{"compound": "InAl6N7", "space_group": "#160", "system": "under uniaxial strain of +1% in the [0001] direction", "method": "r2SCAN meta-GGA", "average Poisson strain [%]": -0.163}
{"compound": "LiRhSe2", "space_group": "P-3m1", "method": "MS2", "harmonic mean of the directional hole effective masses [mₑ]": 0.796}
{"compound": "VNb", "space_group": "#65", "method": "DFT (PBEsol)", "average DOS within approximately ±0.2 eV of the Fermi level [states/eV per atom]": 1.521, "Fermi velocity averaged over the Fermi surface [10⁵ m/s]": 4.157, "direction-averaged ωp [eV]": 7.584, "orientationally averaged ρλ figure of merit [10⁻¹⁶ Ω m²]": 4.356}
{"compound": "In4Al3P4As3", "space_group": "#160", "method": "PET-MAD-S 1.6 (machine-learned potential)", "E_form [eV atom⁻¹]": -0.48}
{"compound": "Mo6Sn2O", "space_group": "#225", "method": "r2SCAN+rVV10", "average DOS within approximately ±0.2 eV of the Fermi level [states/eV per atom]": 0.898}
{"compound": "ordered CaAuAs0.5Sb0.5", "space_group": "#156", "method": "PBEsol+D3", "cell volume per atom [Å³/atom]": 22.0}
{"compound": "chalcopyrite CuInSe2", "method": "r2SCAN meta-GGA", "remark": "doubtful", "c-axis κ_lat at room temperature [W/(m K)]": 7.337, "measured": "thermal conductivity = 0.086 W/(cm K) (chalcopyrite)"}
{"compound": "CSe", "space_group": "#62", "system": "under 1.5 GPa pressure", "method": "vdW-DF2", "cell volume per atom [Å³/atom]": 26.2}
{"compound": "SrZn2Pd3", "space_group": "P6/mmm", "method": "r2SCAN meta-GGA", "cell volume per atom [Å³/atom]": 18.2}
{"compound": "BiP3", "space_group": "#146", "method": "QSGW", "computed lowest direct band-gap energy E_dir [eV]": 1.204}
{"compound": "BaAl2O4", "space_group": "P6322", "method": "DFT (PBEsol)", "lowest zone-center optical phonon frequency (negative if imaginary) [cm-1]": 39.70}
{"compound": "KCdSbCl6", "space_group": "P312", "method": "DFT (PBEsol)", "lowest zone-center optical phonon frequency (negative if imaginary) [cm-1]": 29.78, "ε∞ (isotropic average)": 3.283, "long-wavelength index of refraction (isotropic average)": 1.812, "birefringence n∥ − n⊥ relative to the optic axis": -0.186}
{"compound": "Pb2FeNbO6", "space_group": "#123", "method": "r2SCAN meta-GGA", "cell volume per atom [Å³/atom]": 12.8}
{"compound": "MgPbSn2Te4", "space_group": "#10", "system": "+4.5% (001) biaxial strain", "method": "r2SCAN meta-GGA", "strain energy [meV/atom]": 25.09, "mean biaxial stress (tension positive) [GPa]": 2.697}
{"compound": "Cu2ZnGeS3Te", "space_group": "#8", "method": "DFT (PBEsol)", "B0 [GPa]": 75}
{"compound": "ZrAuGa2", "space_group": "#123", "system": "under 1.5 GPa pressure", "method": "r2SCAN meta-GGA", "average DOS within approximately ±0.2 eV of the Fermi level [states/eV per atom]": 0.342, "Fermi velocity averaged over the Fermi surface [10⁵ m/s]": 6.771}
{"compound": "Na8SeO3", "space_group": "#221", "method": "DFT (PBEsol)", "Debye temperature from elastic wave velocities [K]": 368.1}
{"compound": "LaAgAs", "space_group": "#187", "method": "r2SCAN meta-GGA", "ab-plane ρ × λ [10⁻¹⁶ Ω m²]": 18.57, "out-of-plane (c-axis) ρλ product [10⁻¹⁶ Ω m²]": 15.57}
{"compound": "NbMoRuNi", "space_group": "#2", "method": "HSE06 hybrid DFT", "cell volume per atom [Å³/atom]": 14.0}
{"compound": "InGa2B2As5", "space_group": "#160", "system": "under 1.5 GPa pressure", "method": "r2SCAN meta-GGA", "cell volume per atom [Å³/atom]": 19.8}
{"compound": "ferruccite (NaBF4)", "method": "DFT (PBEsol)", "cell volume per atom [Å³/atom]": 12.2, "measured": "volume = 12.11 Å³/atom (diffraction)"}
{"compound": "CsYSe2", "space_group": "#164", "method": "DFT (PBEsol)", "elastic stiffness c13 [GPa]": 20.02, "elastic stiffness c33 [GPa]": 83.29, "elastic stiffness c44 [GPa]": 18.58, "VRH Poisson's ratio": 0.266, "polycrystalline longitudinal elastic wave velocity vl [km/s]": 3.627, "speed of sound (shear waves, polycrystal) [km/s]": 2.049}
{"compound": "Ba2BiTaO6", "space_group": "#12", "method": "MACE-MPA-0 (machine-learned potential)", "E_form [eV atom⁻¹]": -2.70}
{"compound": "HgCd2SSe2", "space_group": "#156", "method": "PBEsol+D3", "elastic stiffness c44 [GPa]": 10.44, "VRH Poisson's ratio": 0.402, "polycrystalline longitudinal elastic wave velocity vl [km/s]": 3.462, "speed of sound (shear waves, polycrystal) [km/s]": 1.402, "Debye temperature from elastic wave velocities [K]": 157.6}
{"compound": "ZnZrO3", "space_group": "#62", "method": "HSE06+BSE", "n(589 nm) with excitonic effects": 2.200}
{"compound": "AgCuAl", "space_group": "#164", "system": "with the lattice vectors of PtCuAl", "method": "r2SCAN meta-GGA", "average nearest-neighbor distance [Å]": 2.588, "average Ag-site bond length (14 nearest neighbors) [Å]": 2.781}
{"compound": "Mo2IrRh", "space_group": "#123", "system": "+2.4% (001) biaxial strain", "method": "DFT (PBEsol)", "cell volume per atom [Å³/atom]": 14.8}
{"compound": "ordered In0.25Ga0.75P0.5Sb0.5", "space_group": "#115", "system": "-1% (001) biaxial strain", "method": "DFT (PBEsol)", "lowest zone-center optical phonon frequency (negative if imaginary) [cm-1]": 45.96}
{"compound": "Ta3Pd", "space_group": "#223", "method": "PBEsol+DMFT", "largest long-lived d-shell local moment in the paramagnetic state [μB]": 0.022, "largest unscreened (instantaneous) d-shell local moment [μB]": 0.894, "m*/m_band": 1.007}
{"compound": "CoCu2In2", "space_group": "#156", "system": "under 4 GPa pressure", "method": "DFT (PBEsol)", "a [Å]": 4.092, "c [Å]": 5.289, "crystal density [g/cm3]": 8.998, "average nearest-neighbor distance [Å]": 2.492, "shortest In–neighbor distance in the first coordination shell [Å]": 2.516, "first-shell In bond distance (max.) [Å]": 3.030}
{"compound": "polar orthorhombic ZrO2", "system": "+0.5% (010) biaxial strain", "method": "DFT (PBEsol)", "computed band-gap energy [eV]": 3.83, "measured": "unstrained ZrO2 (phase not stated): band gap = 5.6 eV"}
{"compound": "ordered Rb0.5K0.5Sr0.5Ca0.5Sb", "space_group": "#25", "method": "DD-r2SCANH+SOC", "computed band-gap energy [eV]": 2.54}